- BaTi$_{4}$O$_{9}$ (space group Pmmn, no. 59): DFT-PBE optical permittivity ε$_{opt}$ 5.67
- BaY$_{2}$CuO$_{5}$ (space group Pnma, no. 62): DFT-HSE06 formation energy from the elements -2.83 eV atom⁻¹; vs expt.: formation enthalpy = -2656 kJ/mol (orthorhombic Pnma, 298 K, dissolution calorimetry)
- KSb (space group P2$_{1}$/c, no. 14): DFT-r2SCAN calculated direct band gap 0.94 eV; vs expt.: band gap = 0.9 eV
- delafossite CuAlO$_{2}$ (space group R$\bar{3}$m, no. 166): DFT (LDA) total (electronic + ionic) dielectric constant 9.5; vs expt.: static permittivity = 5.5 (single crystal, along c, polarized infrared reflectance)
- CaMg$_{2}$Bi$_{2}$ (space group P$\bar{3}$m1, no. 164): HSE06, corrected for spin-orbit coupling calculated direct band gap 0.45 eV
- CsLiSO4 (space group Pnma): PBE+D3 V/N 16.3 Å^3/atom; vs expt.: volume = 16.19 Å³/atom (diffraction)
- BaAl$_{4}$Se$_{7}$ (space group Pc, no. 7): B3LYP calculated direct band gap 3.61 eV
- chalcopyrite ZnSnAs$_{2}$ (space group I$\bar{4}$2d, no. 122): vdW-DF2 c$_{33}$ 64.7 GPa, c$_{44}$ 32.6 GPa, c$_{66}$ 32.6 GPa
- KV$_{2}$O$_{4}$(IO$_{3}$)$_{3}$ (space group Ima2, no. 46), r2SCAN-optimized structure: PBE0 calculated energy band gap 3.54 eV
- diamond-cubic Ge (space group Fd-3m): DFT-PBEsol v$_{L}$ 5.00 km s⁻¹, transverse speed of sound 3.03 km s⁻¹, Debye temperature θ$_{D}$ 349 K; vs expt.: longitudinal speed of sound = 5.41 km/s, transverse speed of sound = 3.2 km/s (cubic), Debye temperature = 374 K
- rock-salt YbTe: r2SCAN+D4 aggregate shear modulus 32.2 GPa, aggregate Young's modulus 77.4 GPa, isotropic Poisson's ratio 0.202, c$_{11}$ 116 GPa, c$_{12}$ 7.1 GPa, c$_{13}$ 7.1 GPa
- orthorhombic CrAs: optB86b-vdW (remark: in its own antiferromagnetic order) magnetization M 0.00 Bohr magnetons per atom; vs expt.: CrAs (zincblende, F-43m): saturation moment per atom = 1.5 μB (film, 300 K, epitaxial on GaAs(001), field in plane, SQUID magnetometry)
- Ti$_{2}$AlN MAX phase: BEEF-vdW lattice constant a 2.991 Å, cell parameter along the c axis 13.645 Å; vs expt.: a = 2.999, c = 13.65 Å
- Cs$_{3}$Sb$_{2}$Br$_{9}$ (space group P$\bar{3}$m1, no. 164), lattice parameters and atomic positions from r2SCAN+rVV10: HISS calculated direct band gap 2.60 eV; vs expt.: optical gap = 2.3 eV (powder)
- CdI2-type TiTe$_{2}$: r2SCANh V/N 29.0 Å^3/atom; vs expt.: volume = 26.76 Å³/atom (diffraction)
- Mn3Ta2O8 (space group I41/a): vdW-DF2 spin moment per Mn atom 4.12 μB